1. ordered Ga0.75Al0.25Se0.75S0.25 in P3m1, +0.75% (0001) biaxial strain: r²SCAN+D3(BJ) average volume per atom 24.0 Å³/atom
2. MnNi5Pd2 in I4/mmm: PET-OMat-S (machine-learned potential) C44 109.9 GPa, ν_VRH 0.308, aggregate compressional wave velocity VP 5.392 km s⁻¹, transverse wave speed cT in a polycrystalline solid 2.838 km s⁻¹, Debye temperature from elastic constants 410.0 K
3. Sr4CaZn in P4/mmm, -3.6% (001) biaxial strain: optPBE-vdW DOS near EF (about ±0.2 eV) 1.089 states/eV per atom, total energy per atom referenced to zero strain 10.02 meV atom⁻¹, average in-plane stress (tensile positive) -1.083 GPa
4. Ba7Y3S2 in Cmmm: DFT-PBEsol ρ 4.081 g cm⁻³, average nearest-neighbor distance 3.234 Å, cell length a 6.030 Å, b-axis lattice constant 28.67 Å, lattice parameter c 6.083 Å, mean distance d_avg of the 6 nearest atoms from the S site 3.026 Å
5. Ba3Nb2ZrO9 in P-3m1: hybrid DFT (HSE06) DOS near EF (about ±0.4 eV) 0.199 states/eV per atom
6. Cu2ZnGeSTe3 in Amm2, at 3 GPa: WC average volume per atom 24.0 Å³/atom
7. Fr3KBr4 in Cmmm, +1.5% [010] uniaxial strain: hybrid DFT (HSE06) theoretical direct band gap 4.947 eV, total energy per atom referenced to zero strain 0.705 meV atom⁻¹, σ (uniaxial, tension positive) 0.328 GPa
8. Rb2GeBr3Cl2I in Cm, Cm order with 60% unlike pairs: hybrid DFT (HSE06) theoretical Eg 1.61 eV
9. alpha-AgSbS2 in C2/c, -1.2% (100) biaxial strain: DFT (r2SCAN) average volume per atom 23.9 Å³/atom; vs experiment: unstrained AgSbS2 (C2/c): volume = 23.17 Å³/atom (diffraction)
10. ZrRhAs in P4/nmm: HISS DOS near EF (about ±0.2 eV) 0.564 states/eV per atom
11. CrSn2O6 in P42/mnm, -1.6% [110] uniaxial strain: DFT (r2SCAN) theoretical Eg 0.34 eV
12. InGa5AsSb5 in P3m1, +2.4% uniaxial strain along [0001]: DFT-PBEsol theoretical Eg 0.00 eV